Q: What does r²SCAN give for tetragonal Be9Al2As8 (space group P-4)?
A: The computed band gap is 0.75 eV.

In experiments on HgSO4 (Pmn21), the band gap is 4.13 eV (298 K, UV-Vis-NIR transmittance).
Q: What does r2SCANh give for orthorhombic HgSO4 (space group Cmcm)?
A: The computed band gap is 2.78 eV.

Task: estimate the r²SCAN result for NaAcRe2O6 (space group Cmcm).
Answer: computed band gap 1.20 eV

Experiment gives SrTaO2N (perovskite, I4/mcm) an optical gap of 2.2 eV (diffuse reflectance).
Q: What does HSE06 give for SrTaO2N (space group Ima2)?
A: The computed band gap is 1.86 eV.

Task: estimate the HSE06 result for trigonal K2BaS2 (space group P-3m1).
Answer: computed band gap 3.66 eV

Task: estimate the HSE06 result for rhombohedral LaSb5O12 (space group R-3m).
Answer: computed band gap 4.70 eV

Q: What does r²SCAN give for NiBe (space group Pm-3m) (no spin)?
A: The computed band gap is 0.00 eV.

Task: estimate the r2SCANh result for SrHgSbH (space group P3m1).
Answer: computed band gap 0.94 eV

Task: estimate the HSE06 result for SnBrCl (space group Amm2).
Answer: computed band gap 3.32 eV

Task: estimate the DD-r2SCANH with spin-orbit coupling result for KSnI3 (space group Pnma).
Answer: computed band gap 1.65 eV

Task: estimate the HSE06 result for orthorhombic RbU2O6 (space group Cmcm).
Answer: computed band gap 2.93 eV

As measured, In0.5Ga0.5As (alloy, F-43m) has a band gap of 0.72 eV (polycrystal, 300 K, direct, n = 5e16 to 2.5e18 cm-3, photoconductivity).
Q: What does HSE06 give for CuPt-type In0.5Ga0.5As?
A: The computed band gap is 0.50 eV.

Q: What does HSE06 give for RhO(OH) (space group R3m)?
A: The computed band gap is 3.10 eV.

Q: What does HSE06 give for Ba2LuBiO6 (space group Fm-3m)?
A: The computed band gap is 3.50 eV.

Task: estimate the r²SCAN result for tetragonal UPdSb2 (space group P4/nmm).
Answer: computed band gap 0.00 eV

Q: What does HSE06 give for CsLiHg2S3 (space group R3m)?
A: The computed band gap is 1.39 eV.

Q: What does GGA-PBE give for tetragonal Hf2Pt2InSb (space group I-42d)?
A: The computed band gap is 0.85 eV.

Task: estimate the HSE06 result for KPdF3 (space group Pm-3m).
Answer: computed band gap 3.60 eV

Q: What does HSE06 give for trigonal Mn5AlTe8 (space group P3m1)?
A: The computed band gap is 0.00 eV.

In the lab, Cu2WS4 (I-42m) shows an optical gap of 2.1 eV (roughly, at an unstated temperature, by diffuse reflectance, on a powder).
Task: estimate the r²SCAN result for I-Cu2WS4 (space group I-42m).
Answer: computed band gap 1.73 eV

Task: estimate the DD-r2SCANH with spin-orbit coupling result for triclinic Rb2TiSb2S6 (space group P-1).
Answer: computed band gap 1.42 eV

Q: What does HSE06 give for tetragonal Li5BO4 (space group I41/amd)?
A: The computed band gap is 6.41 eV.

Task: estimate the r²SCAN result for rhombohedral Li2Er3Rh5 (space group R-3m) (remark: 4f levels left out).
Answer: computed band gap 0.00 eV

Q: What does HSE06 give for rhombohedral ordered Hg0.5Cd0.5S (space group R3m)?
A: The computed band gap is 1.12 eV.

Experimentally, YB2C2 (phase not stated) has a band gap of 0 eV (a metal, no gap).
Task: estimate the r²SCAN result for YB2C2 (space group I4/mcm).
Answer: computed band gap 0.00 eV

Q: What does HSE06 give for triclinic AgCuCl4 (space group P-1)?
A: The computed band gap is 1.22 eV.

Q: What does HSE06 give for SiNCl (space group Pca21)?
A: The computed band gap is 6.88 eV.

Task: estimate the DD-r2SCANH with spin-orbit coupling result for Cs2SrI2Cl2 (space group I4/mmm).
Answer: computed band gap 6.58 eV

Q: What does HSE06 give for orthorhombic OsAsTe (space group Fdd2)?
A: The computed band gap is 1.95 eV.

Task: estimate the HSE06 result for LiIn2AsSe2 (space group I-4m2).
Answer: computed band gap 1.46 eV

Q: What does r²SCAN give for cubic ordered Na0.5Li0.5F (space group Fd-3m)?
A: The computed band gap is 8.24 eV.

Task: estimate the HSE06 result for rhombohedral Ge2Te3 (space group R3).
Answer: computed band gap 2.23 eV